DFT results

- NdMo6Te8 (R-3), in the NdMo6Se8 lattice: PBEsol mean distance to the nearest neighbour 2.601 Å, mean distance from the Te site to its first shell of neighbours 2.674 Å
- Mn3FeGe4 (R3), pressurized to 6 GPa: PBE net magnetic moment 0.88 μB per atom
- Al5NP2As2 (R3m), in the Ga5NP2As2 lattice: PBE mean distance to the nearest neighbour 2.283 Å, mean distance from the Al site to its first shell of neighbours 2.356 Å
- Mg6LaPt (Amm2), pressurized to 1.5 GPa: SevenNet-0 (machine-learned potential) volume 22.5 Å³ per atom
- ZrSnS4, nanosheet: PW91 ionization potential 6.64 eV
- In3P2As (P3m1): LDA calculated band gap 0.19 eV
- Au (gold): r²SCAN density of states within about 0.2 eV of the Fermi level 0.271 states/eV per atom, mean Fermi velocity 14.23 10⁵ m/s, shear modulus (Hill average) 19.15 GPa, Young's modulus (Hill average) 55.21 GPa, elastic constant C11 171.6 GPa, elastic constant C12 148.8 GPa [measured: shear modulus = 27.9 GPa (polycrystal, cast block, average over directions, torsion), Young's modulus = 79 GPa (annealed), C11 = 186 GPa (fcc, single crystal, 298 K), C12 = 157 GPa (fcc, single crystal, 298 K)]
- ordered Ba0.5Sr0.5RuO3 (Imm2): rSCAN net magnetic moment 0.40 μB per atom
- CdI2-type hafnium disulfide: PBE+D3(BJ) volume 21.5 Å³ per atom
- ordered Sn0.5Ge0.25Si0.25O2 (I-4): PBEsol static dielectric constant 18.8
- ordered Ta0.25Nb0.75C (P-6m2): PBE density 7.968 g/cm³, mean distance to the nearest neighbour 2.148 Å, lattice constant a 3.720 Å, lattice constant c 8.829 Å, mean distance from the C site to its 4 nearest neighbours 2.162 Å
- ZnCr2O4 (zinc chromite) (I4_1/amd): PBE volume 10.5 Å³ per atom [measured: ZnCr2O4 (Fd-3m): volume = 10.32 Å³/atom (298 K, diffraction)]
- ordered LiTa0.5Nb0.5O3 (P4/mmm): PBE volume 12.4 Å³ per atom
- LaBiAl2O6 (I-42m): LAK (remark: doubtful) hole mass (harmonic mean over directions) 1.355 m_e
- MoZrS4, nanosheet, in the HfZrS4 lattice: PBE work function 5.81 eV
- Ca2FeVO6 (P4/mmm): PBEsol lattice constant a 3.754 Å, lattice constant c 7.399 Å, density 4.507 g/cm³, mean distance to the nearest neighbour 1.999 Å
- 1T-titanium diselenide (P-3m1): MACE-MPA-0 (machine-learned potential) (remark: doubtful: it includes the strain energy of another functional's geometry) formation energy -1.09 eV per atom
- Cd6HgSeTe6 (Cm): r²SCAN calculated band gap 0.78 eV
- TaNb2Co3 (P4/mmm), spins ferromagnetic: r²SCAN density of states within about 0.4 eV of the Fermi level 0.463 states/eV per atom, spin polarisation near the Fermi level 38.30 %, largest spin moment on one atom 1.662 μB
- BaSrZr2O6 (Fm-3m): SevenNet-0 (machine-learned potential) formation energy -3.24 eV per atom
- AgCdVO4 (Pnma): PBEsol calculated band gap 1.74 eV
- antifluorite lithium oxide: PBE+D3(BJ) bulk modulus 92 GPa [measured: bulk modulus = 82 GPa (300 K, from elastic constants by inelastic neutron scattering)]
- K2AgBi (Cmcm), -1.5% axial strain in the [100] direction: PBE calculated band gap 0.71 eV
- La2ScAlO6 (P4/mbm): SevenNet-0 (machine-learned potential) highest zone-centre vibration of the computed cell 724.7 cm⁻¹, energy relative to the I4/m order 5.412 meV/atom
- ordered Hf0.25Zr0.25Ti0.5O2 (Pmm2), +2.4% axial strain in the [001] direction: HSE06+D3(BJ)-ATM calculated band gap 3.69 eV
- marcasite-type RuP2 (Pnnm), +2% uniaxial strain along [100]: LDA volume 14.3 Å³ per atom [measured: unstrained RuP2 (Pnnm): volume = 14.42 Å³/atom (diffraction)]
- ordered Mg0.125Zn0.875S0.75Se0.25 (P3m1), -1.5% (0001) biaxial strain: HSE06 calculated band gap 2.74 eV
- Hf4TiC2N3 (R3m): r²SCAN volume 11.6 Å³ per atom
- 2H-WSe2 (P63/mmc), -1% biaxial strain in the (0001) plane: GFN1-xTB (tight binding) energy relative to the unstrained cell 2.440 meV/atom, mean in-plane stress, positive in tension -2.118 GPa
- half-Heusler VFeSb: PET-OMat-S (machine-learned potential) longitudinal speed of sound in a polycrystal 5.438 km/s, transverse speed of sound in a polycrystal 2.791 km/s, elastic Debye temperature 368.2 K
- Ti2Fe4InAs (R-3m): SCAN calculated band gap 0.41 eV
- Sc2InN3 (P-3m1), +1% biaxial strain in the (10-10) plane: PBEsol (remark: without LO-TO splitting) highest zone-center phonon frequency 619 cm⁻¹